Simulation summary

compound	space group	case	method	result
Sr4Fe3HfO12	R-3, #148	double counting: following, kelvin: 600	PBEsol+DMFT at 600 K	proportion of states on the magnetic ions at that gap's poorer edge 44 %
IrSbSe	Pca21, #29	-	a Pourbaix diagram (r2SCAN+rVV10, with tabulated energies of ions and oxides)	max. dissolved or volatilized atom fraction (O and H not counted, pH 7, E = −0.7 to 0.7 V) 33 %; Pilling–Bedworth ratio for the O-containing solids formed at the material's least stable point from −0.7 to 0.7 V at pH 7 0.0; maximum aqueous decomposition free energy ΔG_pbx between −0.7 and 0.7 V at pH 7 0.35 eV/atom